VO (space group Pmmn) (temperature: 300) was studied in HSE06 (remark: without scattering by spins), where its largest principal value of the lattice thermal conductivity tensor at 300 K (HSE06, phonon BTE) equals 65.05 W m⁻¹ K⁻¹, its mean phonon thermal conductivity κ$_{ph}$ at 300 K for isotopically pure material (Boltzmann transport, HSE06) equals 55.02 W m⁻¹ K⁻¹, its lattice thermal conductivity along the a axis at 300 K from the Boltzmann transport equation with HSE06 equals 65.05 W m⁻¹ K⁻¹, its HSE06-BTE κ$_l$ ∥ b at 300 K equals 53.36 W m⁻¹ K⁻¹ and its BTE-predicted c-direction phonon thermal conductivity κ$_{ph}$ at 300 K in HSE06 equals 46.56 W m⁻¹ K⁻¹.
Tl$_2$Ca$_2$O$_5$ (space group C2/m) (temperature: 300) was studied in HSE06, where its largest principal value of the lattice thermal conductivity tensor at 300 K (HSE06, phonon BTE) equals 2.93 W m⁻¹ K⁻¹, its mean phonon thermal conductivity κ$_{ph}$ at 300 K for isotopically pure material (Boltzmann transport, HSE06) equals 2.03 W m⁻¹ K⁻¹, its four-phonon scattering fraction for heat-carrying phonons at 300 K (BTE, HSE06) equals 15.8 %, its mean free path above which phonons carry half of the heat at 300 K (Boltzmann transport, HSE06) equals 6.2 nm, its lattice thermal conductivity along the a axis at 300 K from the Boltzmann transport equation with HSE06 equals 1.73 W m⁻¹ K⁻¹ and its HSE06-BTE κ$_l$ ∥ b at 300 K equals 2.93 W m⁻¹ K⁻¹.
Within HSE06, AlVO$_4$ (space group Cmcm) (temperature: 300) is found to have a largest principal value of the lattice thermal conductivity tensor at 300 K (HSE06, phonon BTE) of 24.55 W m⁻¹ K⁻¹, a mean phonon thermal conductivity κ$_{ph}$ at 300 K for isotopically pure material (Boltzmann transport, HSE06) of 20.70 W m⁻¹ K⁻¹, a four-phonon scattering fraction for heat-carrying phonons at 300 K (BTE, HSE06) of 3.5 %, a mean free path above which phonons carry half of the heat at 300 K (Boltzmann transport, HSE06) of 42.1 nm, a lattice thermal conductivity along the a axis at 300 K from the Boltzmann transport equation with HSE06 of 24.55 W m⁻¹ K⁻¹ and a HSE06-BTE κ$_l$ ∥ b at 300 K of 20.31 W m⁻¹ K⁻¹.
OsSiS (space group Pmn2$_1$) (temperature: 300) was studied in HSE06, where its largest principal value of the lattice thermal conductivity tensor at 300 K (HSE06, phonon BTE) equals 44.49 W m⁻¹ K⁻¹, its mean phonon thermal conductivity κ$_{ph}$ at 300 K for isotopically pure material (Boltzmann transport, HSE06) equals 39.21 W m⁻¹ K⁻¹, its four-phonon scattering fraction for heat-carrying phonons at 300 K (BTE, HSE06) equals 1.6 %, its mean free path above which phonons carry half of the heat at 300 K (Boltzmann transport, HSE06) equals 147.9 nm, its lattice thermal conductivity along the a axis at 300 K from the Boltzmann transport equation with HSE06 equals 44.49 W m⁻¹ K⁻¹ and its HSE06-BTE κ$_l$ ∥ b at 300 K equals 35.45 W m⁻¹ K⁻¹.
CuAlF5 (space group C2/c) (temperature: 300) was studied in HSE06 (remark: without scattering by spins), where its largest principal value of the lattice thermal conductivity tensor at 300 K (HSE06, phonon BTE) equals 5.51 W m⁻¹ K⁻¹, its mean phonon thermal conductivity κ$_{ph}$ at 300 K for isotopically pure material (Boltzmann transport, HSE06) equals 3.82 W m⁻¹ K⁻¹, its lattice thermal conductivity along the a axis at 300 K from the Boltzmann transport equation with HSE06 equals 2.35 W m⁻¹ K⁻¹, its HSE06-BTE κ$_l$ ∥ b at 300 K equals 3.60 W m⁻¹ K⁻¹ and its BTE-predicted c-direction phonon thermal conductivity κ$_{ph}$ at 300 K in HSE06 equals 4.30 W m⁻¹ K⁻¹.
Cd$_2$AsI (space group I$\bar{4}$2d) (temperature: 300) was studied in HSE06+D3, where its largest principal value of the lattice thermal conductivity tensor at 300 K (HSE06, phonon BTE) equals 0.88 W m⁻¹ K⁻¹, its mean phonon thermal conductivity κ$_{ph}$ at 300 K for isotopically pure material (Boltzmann transport, HSE06) equals 0.84 W m⁻¹ K⁻¹, its four-phonon scattering fraction for heat-carrying phonons at 300 K (BTE, HSE06) equals 39.1 %, its mean free path above which phonons carry half of the heat at 300 K (Boltzmann transport, HSE06) equals 21.4 nm, its lattice thermal conductivity along the a axis at 300 K from the Boltzmann transport equation with HSE06 equals 0.83 W m⁻¹ K⁻¹ and its HSE06-BTE κ$_l$ ∥ b at 300 K equals 0.83 W m⁻¹ K⁻¹.
chalcopyrite-type LiPN$_2$ (temperature: 300) was studied in HSE06, where its largest principal value of the lattice thermal conductivity tensor at 300 K (HSE06, phonon BTE) equals 46.11 W m⁻¹ K⁻¹, its mean phonon thermal conductivity κ$_{ph}$ at 300 K for isotopically pure material (Boltzmann transport, HSE06) equals 45.52 W m⁻¹ K⁻¹, its four-phonon scattering fraction for heat-carrying phonons at 300 K (BTE, HSE06) equals 4.3 %, its mean free path above which phonons carry half of the heat at 300 K (Boltzmann transport, HSE06) equals 66.9 nm, its lattice thermal conductivity along the a axis at 300 K from the Boltzmann transport equation with HSE06 equals 42.34 W m⁻¹ K⁻¹ and its HSE06-BTE κ$_l$ ∥ b at 300 K equals 42.34 W m⁻¹ K⁻¹.
Cs$_2$Ga$_2$TaO$_5$(AsO$_4$) (space group P2$_1$/m) (temperature: 300) was studied in HSE06, where its largest principal value of the lattice thermal conductivity tensor at 300 K (HSE06, phonon BTE) equals 1.48 W m⁻¹ K⁻¹, its mean phonon thermal conductivity κ$_{ph}$ at 300 K for isotopically pure material (Boltzmann transport, HSE06) equals 1.18 W m⁻¹ K⁻¹, its four-phonon scattering fraction for heat-carrying phonons at 300 K (BTE, HSE06) equals 24.1 %, its mean free path above which phonons carry half of the heat at 300 K (Boltzmann transport, HSE06) equals 6.6 nm, its lattice thermal conductivity along the a axis at 300 K from the Boltzmann transport equation with HSE06 equals 1.03 W m⁻¹ K⁻¹ and its HSE06-BTE κ$_l$ ∥ b at 300 K equals 1.48 W m⁻¹ K⁻¹.
Within HSE06, GaAl2As3 (space group P3m1) (temperature: 300) is found to have a largest principal value of the lattice thermal conductivity tensor at 300 K (HSE06, phonon BTE) of 50.21 W m⁻¹ K⁻¹, a mean phonon thermal conductivity κ$_{ph}$ at 300 K for isotopically pure material (Boltzmann transport, HSE06) of 46.64 W m⁻¹ K⁻¹, a four-phonon scattering fraction for heat-carrying phonons at 300 K (BTE, HSE06) of 10.2 %, a mean free path above which phonons carry half of the heat at 300 K (Boltzmann transport, HSE06) of 227.6 nm, a lattice thermal conductivity along the a axis at 300 K from the Boltzmann transport equation with HSE06 of 50.21 W m⁻¹ K⁻¹ and a HSE06-BTE κ$_l$ ∥ b at 300 K of 50.21 W m⁻¹ K⁻¹.
Within HSE06, calcite-type ScBO$_3$ (temperature: 300) is found to have a largest principal value of the lattice thermal conductivity tensor at 300 K (HSE06, phonon BTE) of 18.81 W m⁻¹ K⁻¹, a mean phonon thermal conductivity κ$_{ph}$ at 300 K for isotopically pure material (Boltzmann transport, HSE06) of 18.66 W m⁻¹ K⁻¹, a four-phonon scattering fraction for heat-carrying phonons at 300 K (BTE, HSE06) of 4.6 %, a mean free path above which phonons carry half of the heat at 300 K (Boltzmann transport, HSE06) of 31.8 nm, a lattice thermal conductivity along the a axis at 300 K from the Boltzmann transport equation with HSE06 of 18.81 W m⁻¹ K⁻¹ and a HSE06-BTE κ$_l$ ∥ b at 300 K of 18.81 W m⁻¹ K⁻¹. In experiments on it, the thermal conductivity is 23 W/(m K) (along c, 300 K, absolute steady-state longitudinal heat flow).
Ti4WO11 (space group C2) (temperature: 300) was studied in HSE06, where its largest principal value of the lattice thermal conductivity tensor at 300 K (HSE06, phonon BTE) equals 5.56 W m⁻¹ K⁻¹, its mean phonon thermal conductivity κ$_{ph}$ at 300 K for isotopically pure material (Boltzmann transport, HSE06) equals 3.84 W m⁻¹ K⁻¹, its four-phonon scattering fraction for heat-carrying phonons at 300 K (BTE, HSE06) equals 10.8 %, its mean free path above which phonons carry half of the heat at 300 K (Boltzmann transport, HSE06) equals 18.1 nm, its lattice thermal conductivity along the a axis at 300 K from the Boltzmann transport equation with HSE06 equals 2.87 W m⁻¹ K⁻¹ and its HSE06-BTE κ$_l$ ∥ b at 300 K equals 5.56 W m⁻¹ K⁻¹.
Within HSE06, IrBO3 (space group R-3c) (temperature: 300) is found to have a largest principal value of the lattice thermal conductivity tensor at 300 K (HSE06, phonon BTE) of 87.91 W m⁻¹ K⁻¹, a mean phonon thermal conductivity κ$_{ph}$ at 300 K for isotopically pure material (Boltzmann transport, HSE06) of 85.84 W m⁻¹ K⁻¹, a four-phonon scattering fraction for heat-carrying phonons at 300 K (BTE, HSE06) of 2.6 %, a mean free path above which phonons carry half of the heat at 300 K (Boltzmann transport, HSE06) of 195.4 nm, a lattice thermal conductivity along the a axis at 300 K from the Boltzmann transport equation with HSE06 of 87.91 W m⁻¹ K⁻¹ and a HSE06-BTE κ$_l$ ∥ b at 300 K of 87.91 W m⁻¹ K⁻¹.
Within HSE06, Be$_2$B$_2$O$_5$ (space group Imm2) (temperature: 300) is found to have a largest principal value of the lattice thermal conductivity tensor at 300 K (HSE06, phonon BTE) of 159.20 W m⁻¹ K⁻¹, a mean phonon thermal conductivity κ$_{ph}$ at 300 K for isotopically pure material (Boltzmann transport, HSE06) of 91.30 W m⁻¹ K⁻¹, a four-phonon scattering fraction for heat-carrying phonons at 300 K (BTE, HSE06) of 3.1 %, a mean free path above which phonons carry half of the heat at 300 K (Boltzmann transport, HSE06) of 78.2 nm, a lattice thermal conductivity along the a axis at 300 K from the Boltzmann transport equation with HSE06 of 159.20 W m⁻¹ K⁻¹ and a HSE06-BTE κ$_l$ ∥ b at 300 K of 50.39 W m⁻¹ K⁻¹.
Within HSE06, Ga$_2$Al$_4$O$_9$ (space group P$\bar{3}$c1) (temperature: 300) is found to have a largest principal value of the lattice thermal conductivity tensor at 300 K (HSE06, phonon BTE) of 17.13 W m⁻¹ K⁻¹, a mean phonon thermal conductivity κ$_{ph}$ at 300 K for isotopically pure material (Boltzmann transport, HSE06) of 15.45 W m⁻¹ K⁻¹, a four-phonon scattering fraction for heat-carrying phonons at 300 K (BTE, HSE06) of 3.4 %, a mean free path above which phonons carry half of the heat at 300 K (Boltzmann transport, HSE06) of 81.4 nm, a lattice thermal conductivity along the a axis at 300 K from the Boltzmann transport equation with HSE06 of 14.38 W m⁻¹ K⁻¹ and a HSE06-BTE κ$_l$ ∥ b at 300 K of 14.38 W m⁻¹ K⁻¹.
Within HSE06, CuTa$_2$O$_6$ (space group P2$_1$/c) (temperature: 300) (remark: without scattering by spins) is found to have a largest principal value of the lattice thermal conductivity tensor at 300 K (HSE06, phonon BTE) of 4.53 W m⁻¹ K⁻¹, a mean phonon thermal conductivity κ$_{ph}$ at 300 K for isotopically pure material (Boltzmann transport, HSE06) of 4.19 W m⁻¹ K⁻¹, a lattice thermal conductivity along the a axis at 300 K from the Boltzmann transport equation with HSE06 of 4.32 W m⁻¹ K⁻¹, a HSE06-BTE κ$_l$ ∥ b at 300 K of 4.08 W m⁻¹ K⁻¹ and a BTE-predicted c-direction phonon thermal conductivity κ$_{ph}$ at 300 K in HSE06 of 4.13 W m⁻¹ K⁻¹.
InGa3N4 (space group P-43m) (temperature: 300) was studied in HSE06, where its largest principal value of the lattice thermal conductivity tensor at 300 K (HSE06, phonon BTE) equals 96.05 W m⁻¹ K⁻¹, its mean phonon thermal conductivity κ$_{ph}$ at 300 K for isotopically pure material (Boltzmann transport, HSE06) equals 108.75 W m⁻¹ K⁻¹, its four-phonon scattering fraction for heat-carrying phonons at 300 K (BTE, HSE06) equals 4.0 %, its mean free path above which phonons carry half of the heat at 300 K (Boltzmann transport, HSE06) equals 251.9 nm, its lattice thermal conductivity along the a axis at 300 K from the Boltzmann transport equation with HSE06 equals 96.05 W m⁻¹ K⁻¹ and its HSE06-BTE κ$_l$ ∥ b at 300 K equals 96.05 W m⁻¹ K⁻¹. When In0.25Ga0.75N (alloy, P63mc) is measured, the thermal conductivity is 2.8 W/(m K) (film, 608 nm, 295 K, time-domain thermoreflectance).
Within HSE06, ZnAl$_2$SnN$_4$ (space group Pc) is found to have a largest principal value of the lattice thermal conductivity tensor at 300 K (HSE06, phonon BTE) of 58.44 W m⁻¹ K⁻¹.
CdBe$_4$Te$_5$ (space group P$\bar{4}$m2) (temperature: 300) was studied in HSE06, where its largest principal value of the lattice thermal conductivity tensor at 300 K (HSE06, phonon BTE) equals 15.44 W m⁻¹ K⁻¹, its mean phonon thermal conductivity κ$_{ph}$ at 300 K for isotopically pure material (Boltzmann transport, HSE06) equals 13.70 W m⁻¹ K⁻¹, its four-phonon scattering fraction for heat-carrying phonons at 300 K (BTE, HSE06) equals 9.4 %, its mean free path above which phonons carry half of the heat at 300 K (Boltzmann transport, HSE06) equals 63.0 nm, its lattice thermal conductivity along the a axis at 300 K from the Boltzmann transport equation with HSE06 equals 15.44 W m⁻¹ K⁻¹ and its HSE06-BTE κ$_l$ ∥ b at 300 K equals 15.44 W m⁻¹ K⁻¹.
ZnBe2Te3 (space group P3m1) (temperature: 300) was studied in HSE06, where its largest principal value of the lattice thermal conductivity tensor at 300 K (HSE06, phonon BTE) equals 25.19 W m⁻¹ K⁻¹, its mean phonon thermal conductivity κ$_{ph}$ at 300 K for isotopically pure material (Boltzmann transport, HSE06) equals 25.29 W m⁻¹ K⁻¹, its four-phonon scattering fraction for heat-carrying phonons at 300 K (BTE, HSE06) equals 9.3 %, its mean free path above which phonons carry half of the heat at 300 K (Boltzmann transport, HSE06) equals 135.9 nm, its lattice thermal conductivity along the a axis at 300 K from the Boltzmann transport equation with HSE06 equals 25.19 W m⁻¹ K⁻¹ and its HSE06-BTE κ$_l$ ∥ b at 300 K equals 25.19 W m⁻¹ K⁻¹.
MgZnS2 (space group I-42d) was studied in HSE06, where its largest principal value of the lattice thermal conductivity tensor at 300 K (HSE06, phonon BTE) equals 15.53 W m⁻¹ K⁻¹.
Within HSE06, MgZrN$_2$ (space group I4$_1$/amd) is found to have a largest principal value of the lattice thermal conductivity tensor at 300 K (HSE06, phonon BTE) of 13.48 W m⁻¹ K⁻¹.
Within HSE06, LaZn$_2$PN$_4$ (space group I$\bar{4}$2m) is found to have a largest principal value of the lattice thermal conductivity tensor at 300 K (HSE06, phonon BTE) of 10.00 W m⁻¹ K⁻¹.
Within HSE06, ZnAlGeN$_3$ (space group C222$_1$) (temperature: 300) is found to have a largest principal value of the lattice thermal conductivity tensor at 300 K (HSE06, phonon BTE) of 66.62 W m⁻¹ K⁻¹, a mean phonon thermal conductivity κ$_{ph}$ at 300 K for isotopically pure material (Boltzmann transport, HSE06) of 67.75 W m⁻¹ K⁻¹, a four-phonon scattering fraction for heat-carrying phonons at 300 K (BTE, HSE06) of 2.3 %, a mean free path above which phonons carry half of the heat at 300 K (Boltzmann transport, HSE06) of 450.8 nm, a lattice thermal conductivity along the a axis at 300 K from the Boltzmann transport equation with HSE06 of 56.84 W m⁻¹ K⁻¹ and a HSE06-BTE κ$_l$ ∥ b at 300 K of 63.01 W m⁻¹ K⁻¹.
Within HSE06, orthorhombic ZnGeN$_2$ (space group Pna2$_1$) (temperature: 300) is found to have a largest principal value of the lattice thermal conductivity tensor at 300 K (HSE06, phonon BTE) of 68.10 W m⁻¹ K⁻¹, a mean phonon thermal conductivity κ$_{ph}$ at 300 K for isotopically pure material (Boltzmann transport, HSE06) of 69.67 W m⁻¹ K⁻¹, a four-phonon scattering fraction for heat-carrying phonons at 300 K (BTE, HSE06) of 3.5 %, a mean free path above which phonons carry half of the heat at 300 K (Boltzmann transport, HSE06) of 464.6 nm, a lattice thermal conductivity along the a axis at 300 K from the Boltzmann transport equation with HSE06 of 62.62 W m⁻¹ K⁻¹ and a HSE06-BTE κ$_l$ ∥ b at 300 K of 63.28 W m⁻¹ K⁻¹.
BaTi4O9 (space group Pmmn) was studied in HSE06, where its largest principal value of the lattice thermal conductivity tensor at 300 K (HSE06, phonon BTE) equals 3.31 W m⁻¹ K⁻¹.
HfSnO$_4$ (space group Cmmm) (temperature: 300) was studied in HSE06, where its largest principal value of the lattice thermal conductivity tensor at 300 K (HSE06, phonon BTE) equals 47.79 W m⁻¹ K⁻¹, its mean phonon thermal conductivity κ$_{ph}$ at 300 K for isotopically pure material (Boltzmann transport, HSE06) equals 34.29 W m⁻¹ K⁻¹, its four-phonon scattering fraction for heat-carrying phonons at 300 K (BTE, HSE06) equals 3.6 %, its mean free path above which phonons carry half of the heat at 300 K (Boltzmann transport, HSE06) equals 77.6 nm, its lattice thermal conductivity along the a axis at 300 K from the Boltzmann transport equation with HSE06 equals 25.49 W m⁻¹ K⁻¹ and its HSE06-BTE κ$_l$ ∥ b at 300 K equals 27.69 W m⁻¹ K⁻¹.
Within HSE06, Na4Cu6O5 (space group P31c) (temperature: 300) is found to have a largest principal value of the lattice thermal conductivity tensor at 300 K (HSE06, phonon BTE) of 1.00 W m⁻¹ K⁻¹, a mean phonon thermal conductivity κ$_{ph}$ at 300 K for isotopically pure material (Boltzmann transport, HSE06) of 0.94 W m⁻¹ K⁻¹, a four-phonon scattering fraction for heat-carrying phonons at 300 K (BTE, HSE06) of 15.5 %, a mean free path above which phonons carry half of the heat at 300 K (Boltzmann transport, HSE06) of 11.8 nm, a lattice thermal conductivity along the a axis at 300 K from the Boltzmann transport equation with HSE06 of 0.91 W m⁻¹ K⁻¹ and a HSE06-BTE κ$_l$ ∥ b at 300 K of 0.91 W m⁻¹ K⁻¹.
hexagonal GaN (temperature: 300) was studied in HSE06, where its largest principal value of the lattice thermal conductivity tensor at 300 K (HSE06, phonon BTE) equals 236.66 W m⁻¹ K⁻¹, its mean phonon thermal conductivity κ$_{ph}$ at 300 K for isotopically pure material (Boltzmann transport, HSE06) equals 318.69 W m⁻¹ K⁻¹, its four-phonon scattering fraction for heat-carrying phonons at 300 K (BTE, HSE06) equals 5.5 %, its mean free path above which phonons carry half of the heat at 300 K (Boltzmann transport, HSE06) equals 353.7 nm, its lattice thermal conductivity along the a axis at 300 K from the Boltzmann transport equation with HSE06 equals 236.66 W m⁻¹ K⁻¹ and its HSE06-BTE κ$_l$ ∥ b at 300 K equals 236.66 W m⁻¹ K⁻¹. In experiments on it, the thermal conductivity is 2 W/(cm K), or 200 W/(m K) (single crystal, 1e+18 carriers per cm³, in the basal plane, 298 K, n-type, laser flash).
RbMn4O8 (space group Cm) (temperature: 300) was studied in HSE06 (remark: without scattering by spins), where its largest principal value of the lattice thermal conductivity tensor at 300 K (HSE06, phonon BTE) equals 24.21 W m⁻¹ K⁻¹, its mean phonon thermal conductivity κ$_{ph}$ at 300 K for isotopically pure material (Boltzmann transport, HSE06) equals 10.97 W m⁻¹ K⁻¹, its lattice thermal conductivity along the a axis at 300 K from the Boltzmann transport equation with HSE06 equals 3.35 W m⁻¹ K⁻¹, its HSE06-BTE κ$_l$ ∥ b at 300 K equals 24.21 W m⁻¹ K⁻¹ and its BTE-predicted c-direction phonon thermal conductivity κ$_{ph}$ at 300 K in HSE06 equals 5.19 W m⁻¹ K⁻¹.
Within HSE06, TiGe$_7$O$_{16}$ (space group P2/m) is found to have a largest principal value of the lattice thermal conductivity tensor at 300 K (HSE06, phonon BTE) of 40.81 W m⁻¹ K⁻¹.
Within HSE06, SrSc$_2$O$_4$ (space group Cmcm) is found to have a largest principal value of the lattice thermal conductivity tensor at 300 K (HSE06, phonon BTE) of 10.72 W m⁻¹ K⁻¹.
zircon-type NbBO$_4$ (temperature: 300) was studied in HSE06, where its largest principal value of the lattice thermal conductivity tensor at 300 K (HSE06, phonon BTE) equals 49.71 W m⁻¹ K⁻¹, its mean phonon thermal conductivity κ$_{ph}$ at 300 K for isotopically pure material (Boltzmann transport, HSE06) equals 40.79 W m⁻¹ K⁻¹, its four-phonon scattering fraction for heat-carrying phonons at 300 K (BTE, HSE06) equals 2.3 %, its mean free path above which phonons carry half of the heat at 300 K (Boltzmann transport, HSE06) equals 110.7 nm, its lattice thermal conductivity along the a axis at 300 K from the Boltzmann transport equation with HSE06 equals 36.04 W m⁻¹ K⁻¹ and its HSE06-BTE κ$_l$ ∥ b at 300 K equals 36.04 W m⁻¹ K⁻¹.